First-principles data

crystal & space group & case & theory & remark & highest optical phonon frequency at Γ [1/cm] & observed \\
\hline
RaAuSF & P4/nmm & - & LDA & without LO-TO splitting & 280 & - \\
ScHfMo4 & F-43m & at 2.5 GPa & GGA-PBEsol & without LO-TO splitting & 342 & - \\
CaF2 & Fm-3m & -0.75% uniaxial strain along [111] & r²SCAN & without LO-TO splitting & 334 & unstrained CaF2 (fluorite, Fm-3m): highest zone-centre phonon 323 cm⁻¹ (single crystal, 300 K, Raman spectroscopy) \\
MgCdO2 & I-42d & - & PET-OMAD-S (machine-learned potential) & without LO-TO splitting & 538 & - \\
TiAl3-type Pd3In & I4/mmm & +2.25% axial strain along [110] at fixed cross-section & r²SCAN & without LO-TO splitting & 188 & - \\
cubic CrCo2Al & Fm-3m & ε_biax = +2% in the (001) plane & HSE06 & doubtful: the cell isn't fully relaxed; without LO-TO splitting & 311 & - \\
trigonal Y2In3Ga3N8 & P3m1 & - & r²SCAN & without LO-TO splitting & 720 & - \\
tetragonal Ti2ZnIn & P4/mmm & - & HSEsol & without LO-TO splitting & 292 & - \\
Mn2AlGe & I4mm & - & LDA & without LO-TO splitting & 444 & - \\
rhombohedral In4GaAs4Sb & R3m & - & PET-OMat-S (machine-learned potential) & without LO-TO splitting & 230 & - \\
cubic Mg2ScPd & F-43m & - & HSE06 & without LO-TO splitting & 290 & - \\
hexagonal Ti4AlN2S & P-6m2 & - & MACE-MPA-0 (machine-learned potential) & without LO-TO splitting & 471 & - \\
rhombohedral MgCdZn5Te7 & R3m & - & MACE-MPA-0 (machine-learned potential) & without LO-TO splitting & 254 & - \\
rhombohedral CIN & R3m & 3 GPa & vdW-DF2 & without LO-TO splitting & 2176 & CIN (R3m) at ambient pressure: highest zone-centre phonon 2172 cm⁻¹ (78 K, Raman) \\
orthorhombic ZnLa2 & Cmcm & in the MgLa2 lattice & PET-MAD-S 1.6 (machine-learned potential) & doubtful: it relaxed to a cell whose proportions differ from the given one's by over 8%; without LO-TO splitting & 108 & - \\
Cd2InPN4 & Pmn21 & on the lattice of Mg2InPN4 & r²SCAN & without LO-TO splitting & 1039 & - \\
hexagonal MoP & P-6m2 & ε_biax = +1.5% in the (11-20) plane & HSE06 & without LO-TO splitting & 411 & unstrained MoP (P-6m2): highest zone-centre phonon 409 cm⁻¹ (single crystal, Raman at room temperature) \\
monoclinic GeSi3 & P2/m & - & r²SCAN & without LO-TO splitting & 503 & Si0.75Ge0.25 (diamond-type random alloy, Fd-3m): highest zone-centre phonon 502 cm⁻¹ (film, 300 K, Raman scattering) \\
monoclinic PdTe5 & P2/m & +5.4% shear, axes [100] and [010] & HSE06 & without LO-TO splitting & 189 & - \\
orthorhombic La2S3 & Fddd & - & GGA-PBEsol & without LO-TO splitting & 286 & - \\
hexagonal CrB2 & P6_3/mmc & - & HSE06 & without LO-TO splitting & 1076 & - \\
trigonal YTiZr & P3m1 & - & r²SCAN & without LO-TO splitting & 208 & - \\
monoclinic Pd5Sn & C2/m & - & r²SCAN & without LO-TO splitting & 212 & - \\
tetragonal LiZnPO4 & I-4 & uniaxial strain ∥ [100]: -1% & GGA-PBEsol & without LO-TO splitting & 1003 & - \\
triclinic ZnCdSn2P3As & P1 & ε_biax = -1% in the (001) plane & r²SCAN & without LO-TO splitting & 344 & - \\
Rh2In2Sn & P-3m1 & +1.5% biaxial strain in the (0001) plane & SevenNet-l3i5 (machine-learned potential) & without LO-TO splitting & 176 & - \\
WCu2Al & P4/mmm & - & PET-OMAD-S (machine-learned potential) & doubtful: it relaxed to a cell whose proportions differ from the given one's by over 8%; without LO-TO splitting & 288 & - \\
tetragonal LaScP & I4/mmm & - & vdW-DF-cx & without LO-TO splitting & 272 & - \\
orthorhombic NbPd & Pmma & - & r²SCAN & without LO-TO splitting & 214 & - \\
PbZn3STe3 & R3m & - & MACE-MPA-0 (machine-learned potential) & without LO-TO splitting & 236 & - \\
monoclinic IO2F & Cc & - & rVV10 & without LO-TO splitting & 816 & - \\
rhombohedral MnFeO3 & R3 & - & r²SCAN & without LO-TO splitting & 585 & - \\